Computed values

We ran r²SCAN on the ordered PtHg₀.₂Zn₀.₈(100) surface in P4/m, No. 83 and found that its work function φ is 4.5 eV.

We ran r²SCAN on the CsCu₃S₃(211) surface in Pm3̄n, No. 223 and found that its E_surf is 0.4 J m-2.

When Cs₆SBr in C2/m, No. 12 is calculated with phonons alone in r2SCAN, at 300 K (remark: relaxed again to a b axis 6% longer than its try's), the electron MFP at 300 K from r²SCAN is 15.3 nm.

We ran r2SCAN+U on BaCr₂VO₆ in Cmcm, No. 63 and found that its rigidity modulus is 51 GPa and its E-modulus is 132 GPa.

When MoO3 in R3 (temperature: 900, bands: hse06, carriers: electrons, doping: 19) is calculated with strained cells' stresses (r2SCAN), the AMSET input longitudinal modulus is 64 GPa.

When RhSbO4 in Cmmm is calculated with r²SCAN, the incompressibility is 225 GPa.

When Cu2TiO4 in Imma is calculated with Meep, on r2SCAN+U with the gap of HSE06, the wire-grid PER at 193 nm is 23.9 dB and the TM transmittance of the wire-grid polarizer at 193 nm is 33 %.

Measurements on Sr2TiO4 (I4/mmm) find a band gap of 3.5 eV (powder, UV-Vis against BaSO4). We ran G0W0 with spin-orbit coupling on Ruddlesden-Popper Sr2TiO4 in I4/mmm and found that its calculated bandgap is 4.1 eV.

We ran r²SCAN on SnGe2Si in I-42d and found that its ε∞ (r2SCAN) is 16.16.

When HfWCo₂Si₂ in P4̄m2, No. 115 (temperature: 300) is calculated with r²SCAN, the largest eigenvalue of κ_lat (r2SCAN, phonon BTE, T = 300 K) is 23.96 W/(m·K), the isotopically pure average lattice thermal conductivity at 300 K (r2SCAN, BTE) is 23.07 W/(m·K), the proportion of heat-carrying phonon scattering due to four-phonon interactions in an r2SCAN BTE calculation at 300 K is 2.1 %, the phonon mean-free-path at a normalised accumulated thermal conductivity of 0.5 at 300 K (Peierls–Boltzmann equation, r²SCAN) is 122.6 nm, the κ_lat along the a axis at 300 K from the phonon Boltzmann equation in r2SCAN is 23.96 W/(m·K) and the BTE-calculated b-direction phonon thermal conductivity κph at 300 K in r2SCAN is 23.96 W/(m·K).

We ran r2SCAN+rVV10 on Cs₂HgSiTe₄ in I4̄2m, No. 121 and found that its calculated bandgap is 1.2 eV.

We ran r²SCAN on tetragonal cadmium diphosphide and found that its net magnetization is 0.0 μ_B/atom.

We ran r²SCAN on HfNbC₂ in R3̄m, No. 166 and found that its enthalpy of formation is -0.9 eV/atom.

When ordered Ba₂BiHg₀.₅Zn₀.₅O₆ in R3̄, No. 148 is calculated with r²SCAN, the net magnetization is 0.0 μ_B/atom.

When ordered Rb₀.₅Na₀.₅MoO₂ in P6₃/mmc, No. 194 is calculated with r2SCAN+U, the net magnetization is 0.0 μ_B/atom.

We ran HSE06 with independent particles on zinc aluminum telluride in I4̄, No. 82 (wavelength: 193) and found that its α at 193 nm based on the HSE06 electronic structure is 155.85 per μm and its HSE06 high-frequency dielectric constant in the independent-particle approximation is 6.94.